[DFT (PBEsol)] Ta2TiCN2 (space group P-6m2): incompressibility = 311 GPa
[DFT (PBEsol)] delafossite InAgO2, at 5 GPa: relative volume variation = -3.829 %
[DFT (PBEsol)] AlPd2Ti (space group Fm-3m), fixed ZrPd2Al cell: average nearest-neighbor distance ⟨dNN⟩ = 2.765 Å, mean bond length between the Ti site and its 8 nearest neighbours = 2.765 Å
[DFT (PBEsol)] Zr3NbN4 (space group Cmmm): formation energy = -1.74 eV per atom
[DFT (PBEsol)] GaB2P3 (space group P3m1): a = 3.391 Å, unit-cell parameter c = 8.515 Å, density = 3.608 g/cm³, average nearest-neighbor distance ⟨dNN⟩ = 2.018 Å
[DFT (PBEsol)] Al2PAs (space group P-4m2): incompressibility = 79 GPa
[DFT (PBEsol)] SnSc3C (space group Pm-3m): Poisson's ratio (Voigt–Reuss–Hill average) = 0.184, longitudinal acoustic velocity (polycrystalline average) = 6.798 km s⁻¹, speed of sound (shear waves, polycrystal) = 4.231 km s⁻¹, ΘD (elastic) = 529.4 K
[PET-OMAD-S (machine-learned potential)] HfZrC2 (space group P4/mmm): Hill shear modulus = 147.2 GPa, Young's modulus (Voigt–Reuss–Hill average) = 362.4 GPa, elastic tensor component C11 = 416.4 GPa, elastic tensor component C12 = 171.3 GPa, elastic tensor component C13 = 85.55 GPa, elastic tensor component C33 = 500.3 GPa
[DFT (PBEsol)] Mg2CaC3N6 (space group C2/m) (remark: doubtful): electron effective mass m* = 0.89 mₑ
[DFT (r2SCAN)] ScTlSe2 (space group R-3m): cell volume per atom = 26.2 Å³ per atom
[DFT (PBEsol)] Sc3YSb4 (space group Pm-3m): density = 5.753 g/cm³, average nearest-neighbor distance ⟨dNN⟩ = 2.949 Å, a = 5.898 Å, mean separation ⟨d⟩ between yttrium and its 6 closest neighbors = 2.949 Å, mean separation ⟨d⟩ between scandium and its 6 closest neighbors = 2.949 Å
[MACE-MPA-0 (machine-learned potential)] NaNCO (space group R3m), (0001) plane strained biaxially by +1.2%: cell volume per atom = 15.3 Å³ per atom [expt.: unstrained NaNCO (R3m): volume 13.93 Å³/atom (diffraction)]
[GFN1-xTB (tight binding)] GeSi3 (space group P-4m2), +1.5% shear deformation between [110] and [001]: total energy per atom referenced to zero strain = 0.831 meV per atom, shear stress = 0.790 GPa
[DFT (r2SCAN)] PbFCl-type LaOCl (remark: without LO-TO splitting): highest-frequency Γ mode without LO–TO splitting = 465 cm-1
[DFT (r2SCAN)] TaTiGe2 (space group P4/mmm): electrical resistivity at 300 K = 44.9 uOhm cm
[DFT (PBEsol)] Ba2N (space group R-3m), (0001) plane strained biaxially by +1.2%: calculated bandgap = 0.00 eV [expt.: unstrained Ba2N (R-3m): band gap 0 eV (metallic, no gap)]
[DFT (r2SCAN)] B2 CoAl (space group Pm-3m): DOS within ~0.2 eV of EF = 0.343 states/eV per atom, Fermi velocity averaged over the Fermi surface = 3.064 10⁵ m/s, direction-averaged Drude plasma frequency = 3.818 eV, ħω_p,ab = 3.812 eV, c-axis unscreened plasma energy = 3.831 eV, (ρλ)_avg over directions = 19.48 10⁻¹⁶ Ω m²
[DFT (PBEsol)] L12 Pt3Zn: longitudinal acoustic velocity (polycrystalline average) = 4.390 km s⁻¹, speed of sound (shear waves, polycrystal) = 2.110 km s⁻¹, ΘD (elastic) = 289.4 K
[DFT (PBEsol)] α-AlF3 (space group R-3c): a = 4.946 Å, unit-cell parameter c = 12.51 Å, density = 3.157 g/cm³, average nearest-neighbor distance ⟨dNN⟩ = 1.808 Å, shortest center-to-vertex distance in the Al coordination polyhedron = 1.808 Å, longest Al bond length in the first coordination shell = 1.808 Å [expt.: a = 4.931, c = 12.446 Å (diffraction), density 3.1 g/cm³ (trigonal)]
[EAM (force field)] MoTi (space group Cmmm) (remark: doubtful: it relaxed to a cell whose proportions differ from the given one's by over 8%): cell volume per atom = 16.5 Å³ per atom
[AM05] hcp Cd (space group P63/mmc): DOS within ~0.2 eV of EF = 0.278 states/eV per atom
[DFT (PBE)] MoAg (space group Cmme): DOS within ~0.2 eV of EF = 0.603 states/eV per atom, Fermi velocity averaged over the Fermi surface = 5.601 10⁵ m/s
[DFT (LDA)] PbBaSe2 (space group P4/mmm) (remark: doubtful: the cell and its end members may not have kept one structure): ΔH_mix relative to BaSe (Fm-3m) and PbSe (Fm-3m) = 36.81 meV per atom
[PET-MAD-S 1.6 (machine-learned potential)] LiBC (space group P63/mmc), at 3 GPa (remark: without LO-TO splitting): highest-frequency Γ mode without LO–TO splitting = 1088 cm-1 [expt.: LiBC (hexagonal, ordered B-C layers, P63/mmc) at ambient pressure: highest zone-centre phonon 1180 cm⁻¹ (infrared reflectivity)]